{"formula": "lithium bismuth selenide LiBiSe2", "sg": "R-3m", "xc": "r2SCAN+rVV10", "low-frequency dielectric constant": 93.1}
{"formula": "indium titanium tantalum oxide InTiTaO6", "sg": "Pna2_1", "xc": "r2SCAN", "low-frequency dielectric constant": 23.7}
{"formula": "HgNbO3", "sg": "C2/m", "xc": "r2SCAN+D4", "low-frequency dielectric constant": 14.1}
{"formula": "bismuth protactinium oxide BiPaO4", "sg": "Pmmn", "xc": "r2SCAN", "low-frequency dielectric constant": 47.8}
{"formula": "TlC2N3", "sg": "Imm2", "xc": "r2SCAN+rVV10", "low-frequency dielectric constant": 9.1}
{"formula": "AlBS3", "sg": "Cc", "xc": "r2SCAN", "low-frequency dielectric constant": 7.9}
{"formula": "Al3Li4Si3O12Cl", "sg": "P-43n", "xc": "r2SCAN", "low-frequency dielectric constant": 5.1}
{"formula": "CsBrO3", "sg": "R3m", "xc": "HSE06", "low-frequency dielectric constant": 6.3}
{"formula": "Rb4Ta3SbO12", "sg": "R-3m", "xc": "r2SCAN", "low-frequency dielectric constant": 47.1}
{"formula": "thorium platinum germanide ThPtGe", "sg": "F-43m", "xc": "r2SCAN", "low-frequency dielectric constant": 26.1}
{"formula": "ordered CuAs1.5P0.5", "sg": "Pc", "xc": "r2SCAN", "low-frequency dielectric constant": 18.1}
{"formula": "cobaltite (CoAsS)", "xc": "r2SCAN", "low-frequency dielectric constant": 22.6}
{"formula": "molybdenum selenide MoSe2", "sg": "P31m", "expt.": "MoSe2 (2H, P63/mmc): static permittivity = 17.8 (in the basal plane, infrared reflectivity)", "xc": "r2SCAN+rVV10", "low-frequency dielectric constant": 22.9}
{"formula": "potassium tantalum selenide KTaSe2", "sg": "P6_3/mmc", "xc": "r2SCAN", "low-frequency dielectric constant": 12.0}
{"formula": "bismuth scandium oxide Bi3ScO6", "sg": "R-3", "xc": "r2SCAN", "low-frequency dielectric constant": 30.5}
{"formula": "Rb-Au-Bi compound Rb2AuBi", "sg": "Cmcm", "xc": "r2SCAN+rVV10", "low-frequency dielectric constant": 12.2}
{"formula": "Li3BN2", "sg": "P4_2/mnm", "xc": "r2SCAN+rVV10", "low-frequency dielectric constant": 16.1}
{"formula": "BaCO3", "sg": "Pmmn", "expt.": "BaCO3 (Pnma): static permittivity = 8.53 (powder, 291 K, dielectric measurement at 200 kHz)", "xc": "r2SCAN", "low-frequency dielectric constant": 12.4}
{"formula": "TaK2SbO6", "sg": "R-3m", "xc": "r2SCAN", "low-frequency dielectric constant": 26.5}
{"formula": "YSeCl", "sg": "Pmmn", "xc": "r2SCAN+D4", "low-frequency dielectric constant": 10.5}
{"formula": "lithium aluminum fluoride LiAlF4", "sg": "F-43m", "xc": "r2SCAN", "low-frequency dielectric constant": 2.3}
{"formula": "GeB2O5", "sg": "P3_221", "xc": "r2SCAN", "low-frequency dielectric constant": 4.6}
{"formula": "barium magnesium fluoride Ba2MgF6", "sg": "I4/mmm", "xc": "r2SCAN+rVV10", "low-frequency dielectric constant": 11.3}
{"formula": "NaMgAs", "sg": "P4/nmm", "xc": "HSE06", "low-frequency dielectric constant": 16.9}
{"formula": "KY(CO3)2", "sg": "P312", "xc": "r2SCAN", "low-frequency dielectric constant": 6.4}
{"formula": "As2TeS2", "sg": "P2_1/c", "xc": "r2SCAN+rVV10", "low-frequency dielectric constant": 11.9}
{"formula": "TlRbI3Br", "sg": "I4mm", "xc": "r2SCAN", "low-frequency dielectric constant": 13.9}
{"formula": "sodium strontium bismuth oxide NaSr3BiO6", "sg": "R-3c", "xc": "r2SCAN", "low-frequency dielectric constant": 13.3}
{"formula": "Tb2Ca3Si3O12", "sg": "Ia-3d", "xc": "PBEsol", "low-frequency dielectric constant": 13.8}
{"formula": "strontium lead selenide Sr2PbSe3", "sg": "P-3m1", "xc": "r2SCAN+rVV10", "low-frequency dielectric constant": 20.5}
{"formula": "tantalum niobium oxide TaNbO5", "sg": "P-1", "xc": "r2SCAN+D4", "low-frequency dielectric constant": 34.3}
{"formula": "scandium protactinium nitride ScPa3N6", "sg": "R-3", "xc": "r2SCAN", "low-frequency dielectric constant": 35.7}